DFT (PBEsol) run on ZrMg2O4 (Pbam, No. 55) finished: directionally averaged hole effective mass (harmonic mean) = 0.894 m_e, shear modulus (VRH average) = 77.52 GPa, Young's modulus (Voigt–Reuss–Hill average) = 196.5 GPa, Poisson's ratio (Voigt–Reuss–Hill average) = 0.268, longitudinal acoustic velocity (polycrystalline average) = 7.594 km/s
HSE06 hybrid DFT run on Y2Lu3Mg (P4/mmm, No. 123), at the lattice parameters of MgLa3Y2 finished: electronic density of states near the Fermi level (within about 0.2 eV) = 1.057 states/eV per atom
r2SCAN meta-GGA run on RhPtB2 (I-4m2, No. 119), at 3 GPa finished: volumetric change = -1.601 %
HSE06+BSE run on Zn4AsPN6 (Cm, No. 8) finished: refractive index at 589 nm including excitonic effects = 2.379
DFT-LDA run on WHfSe4 (C2/m, No. 12) (remark: doubtful: it includes the strain energy of another functional's geometry) finished: heat of formation = -0.8 eV per atom
r2SCAN0 run on VWTe4 (P-6m2, No. 187) finished: net magnetization = 0.2 μ_B/atom
r2SCAN meta-GGA run on V2NbC (Cmcm, No. 63) finished: electronic density of states near the Fermi level (within about 0.2 eV) = 0.451 states/eV per atom
HSE06 hybrid DFT run on MoCo (P4/mmm) finished: frequency of the lowest Γ-point optical mode (negative values denote imaginary frequencies) = 174.7 1/cm
r2SCAN+rVV10 run on SnHgCuNaSe4 (I-4, No. 82), +2.4% equibiaxial strain in (110) finished: strain energy = 7.675 meV atom⁻¹, half-trace of the in-plane stress tensor (compression negative) = 1.887 GPa
SOGGA run on InAuMg (F-43m, No. 216) finished: average volume per atom = 22 A^3/atom
PET-OMat-S+D3(BJ) (machine-learned potential) run on KYSe2 (P-3m1, No. 164) finished: lattice thermal conductivity (κ_xx + κ_yy + κ_zz)/3 at 300 K = 4.197 W m-1 K-1, phonon thermal conductivity κ_ph in the plane normal to c at 300 K = 5.232 W m-1 K-1, κ_ph ∥ c at 300 K = 2.128 W m-1 K-1, κ_l,avg (300 K, no isotope scattering) = 4.278 W m-1 K-1
r2SCAN meta-GGA run on CdAg2SiTe4 (I-42m, No. 121) finished: calculated E_gap = 0.6 eV
HSE06 hybrid DFT run on zinc-blende beryllium telluride, uniaxial [110] strain of -1.5% finished: calculated E_gap = 2.5 eV; vs expt.: unstrained BeTe (F-43m): band gap 2.8 eV
DFT (PBEsol) run on AuAg2SbTe4 (I-42m, No. 121) finished: C33 = 57.63 GPa, C44 = 17.32 GPa, Poisson's ratio (Voigt–Reuss–Hill average) = 0.396, longitudinal acoustic velocity (polycrystalline average) = 3.101 km/s, speed of sound (shear waves, polycrystal) = 1.288 km/s, Debye characteristic temperature from elastic data = 137.0 K
PET-MAD-S 1.6+D3(BJ) (machine-learned potential) run on HgCaAs (P-1, No. 2) finished: average volume per atom = 25 A^3/atom
DFT (PBEsol) run on BiK2CsF6 (R3, No. 146) finished: C44 = 11.79 GPa, maximum phonon frequency at Γ (simulation cell) = 425.8 1/cm, Poisson's ratio (Voigt–Reuss–Hill average) = 0.324, longitudinal acoustic velocity (polycrystalline average) = 3.053 km/s, speed of sound (shear waves, polycrystal) = 1.558 km/s, Debye characteristic temperature from elastic data = 187.7 K
DFT (PBEsol) run on M'-gadolinium tantalate, +4.5% shear, axes [010] and [100] finished: frequency of the lowest Γ-point optical mode (negative values denote imaginary frequencies) = 104.4 1/cm
r2SCAN+rVV10 run on beta-krypton difluoride, at 1 GPa (remark: without LO-TO splitting) finished: top zone-centre optical mode = 527 1/cm
PBEsol+D3(BJ) run on cristobalite-type boron arsenate finished: average volume per atom = 11 A^3/atom; vs expt.: volume 11.26 Å³/atom (diffraction)
DFT (PBEsol) run on GaPS2Se2 (P1, No. 1) finished: m_e* = 0.75 m_e
HSE06 hybrid DFT run on BiCa2Br (R-3m, No. 166), uniaxial [0001] strain of +2% finished: unit-cell parameter a = 4.622 Å, c-axis lattice parameter = 21.95 Å, density = 4.527 g cm⁻³, mean NN distance = 3.180 Å, d_min(Bi–first shell) = 3.120 Å, d_max from Bi to its first coordination shell = 3.120 Å
rev-vdW-DF2 run on ZrW2S5Se (Cm), +1.5% biaxial strain in the (001) plane finished: calculated E_gap = 0.0 eV
DFT-LDA run on ferruccite (NaBF4) (Cmcm), at 3 GPa finished: calculated direct gap E_g,dir = 8.304 eV
HSE06 hybrid DFT run on PdW4 (Fmmm, No. 69) finished: frequency of the lowest Γ-point optical mode (negative values denote imaginary frequencies) = -60.49 1/cm